DFT-r2SCAN predicts that the (110) surface of Nb2Ru3Al (P4/mmm) (8.8 Å film) has a surface energy of 2.16 J/m². DFT-PBEsol predicts that YScIrZn (F4̄3m) has a bulk modulus of 114 GPa. PET-OMAD-S (machine-learned potential) gives SrPtAl2Si (I4mm) a shear modulus (Hill average) of 43.79 GPa, a Young's modulus (Hill average) of 112.1 GPa, an elastic constant C11 of 124.2 GPa, an elastic constant C12 of 53.40 GPa, an elastic constant C13 of 66.26 GPa and an elastic constant C33 of 152.0 GPa. DFT-PBEsol gives Y4Se3STe2 (C2) a bulk modulus of 43 GPa. DFT-PBEsol gives a Te_Bi center in CsNa₂Bi (P3̄m1) (1/8 substitution) a density of states within about 0.4 eV of the Fermi level of 0.186 states/eV per atom. DFT-HSE06 predicts that a (010) slab of ordered Mg₀.₅Cd₀.₅S (around 13 angstroms thick, outermost magnesium swapped out for tin) has a theoretical band gap of 1.15 eV. SevenNet-l3i5 (machine-learned potential) gives a neutral V_N center (site 2 of 4) in Sc₄InAlN₆ (P2/m) (24-atom cell, μi = μi(pure element)) a defect formation energy of 2.75 eV. In the lab, undoped Cu2CdGeS4 (orthorhombic wurtzite-like, Pmn21) shows a band gap of 2.05 eV (quoted from earlier experiment). HISS gives a Hg_Cd center in orthorhombic Cu₂CdGeS₄ (1/4 substitution) a theoretical widest gap near the Fermi level of 2.043 eV and a theoretical gap between filled and empty levels of 2.043 eV.